DFT results

| crystal | symmetry | system | method | remark | result | experimental value |
|---|---|---|---|---|---|---|
| Li5CaLaTe2 | P4/nmm, #129 | - | r2SCAN | the magnetic order is undecided | largest atomic magnetic moment 0.04 μB; magnetization 0.02 T; magnitude of the spin polarization at the Fermi level 14 % | - |
| Sc2BiTe | P-6m2, #187 | - | r2SCAN+rVV10 | - | heat of formation -1.13 eV/atom | - |
| CoPtP3S | P21, #4 | ISPIN = 1 | r2SCAN | - | volume 14.5 Å³/atom | - |
| t-lanthanum niobate | - | - | r2SCAN | - | volume 14.2 Å³/atom | LaNbO4 (C2/c): volume 13.95 Å³/atom (diffraction) |
| Ca2Y2TeSe3 | R-3m, #166 | - | r2SCAN | - | calculated density 4.92 g cm⁻³; energy above the lowest-energy combination of other phases 27 meV per atom; E_coh 4.83 eV/atom; N(EF) 0.26 per eV per atom | - |
| cubic PbMoO3 | - | compare: mixture | PBEsol against the same mixture | - | formation energy with respect to competing phases (PBEsol) 106 meV per atom | - |
| La6TiRu2N9 | Immm, #71 | gap: HSE06, wavelength: 248, period: 100, width: 30, height: 150 | r2SCAN, with independent particles | - | thin-film refractive index (n) at λ = 248 nm 2.50; imaginary part of the film's refractive index at 248 nm 1.28 | - |
| MgSc2S4 | Fd-3m | (100) surface | r2SCAN+rVV10 | may be polar | surface formation energy 0.96 J/m^2 | - |
| BaMgCdAs2 | P4/nmm, #129 | carriers: both | HSE06 with spin-orbit coupling where it matters, at 300 K | - | density of states effective mass for electrons mde with the HSE06 hybrid functional 0.46 m₀; hole density-of-states effective mass (HSE06) 1.69 m₀ | - |
| BaLa2MnS5 | I4/mcm, #140 | - | r2SCAN | - | calculated density 4.71 g cm⁻³; energy above the lowest-energy combination of other phases -16 meV per atom; E_coh 5.32 eV/atom | - |
| Tl4PbBi3 | P4/mmm | - | r2SCAN | - | volume 31.4 Å³/atom | - |
| zinc-blende ZnS | F-43m | temperature: 300 | Boltzmann equation in the hybrid HSE06 | - | average κL at 300 K (HSE06, BTE) 35.39 W/mK; phonon thermal conductivity κph in the direction where it is lowest, from the Boltzmann equation with HSE06 at 300 K 35.39 W/mK; HSE06 Boltzmann-transport lattice thermal conductivity anisotropy (highest/lowest direction) at 300 K 1.00; phonon ⟨Γ/ω⟩ at 300 K (HSE06, BTE) 1.93 %; κC/(κP + κC) at 300 K (phonon BTE, HSE06) 1.00 % | thermal conductivity 26.6 W/(m K) (sphalerite) |
| TlPb2LaSnSe4S (0001) surface | R3m, #160 | - | r2SCAN | - | surface formation energy 0.17 J/m^2 | - |
| InGaS2 | R3m, #160 | - | r2SCAN | - | calculated density 4.14 g cm⁻³; energy above the lowest-energy combination of other phases 38 meV per atom; E_coh 3.49 eV/atom | - |
| CaTiO3 | Pbcm | - | r2SCANh | - | heat of formation -3.47 eV/atom | CaTiO3 (α): formation enthalpy -1658.5 kJ/mol (298 K) |
| TaNb2Se | P4/nmm, #129 | - | PBEsol | - | volume 18.3 Å³/atom | - |
| BiScO3 (bismuth scandate) | Pna21, #33 | - | r2SCAN | - | heat of formation -2.54 eV/atom | - |
| Na3TlF6 | P31c, #159 | - | r2SCAN+rVV10 | - | magnetization M 0.00 μB per atom | - |
| SrMg2Si2O7 | Cmcm | - | HSE06 | - | theoretical band-gap energy 6.02 eV | - |
| BaCuO2 | Cmcm | - | r2SCAN+U with independent particles and r2SCAN+U's gap | - | high-frequency dielectric constant ε∞ in the independent-particle approximation 5.57; α(589 nm) 43.85 per μm | - |
| Ti4TaN5 | P63/mmc, #194 | - | r2SCAN | - | shear modulus G 206 GPa; Young's modulus of elasticity 505 GPa | - |
| KNi4O8 | I4/m, #87 | - | r2SCAN+U, with independent particles | - | imaginary part of the film's refractive index at 365 nm 1.79; thin-film refractive index (n) at λ = 365 nm 2.40 | - |
| LaCuTe2 | I-42d, #122 | - | r2SCAN | - | heat of formation -1.01 eV/atom | - |
| B2AsP | Pna21 | - | HSE06 | - | theoretical band-gap energy 1.82 eV | - |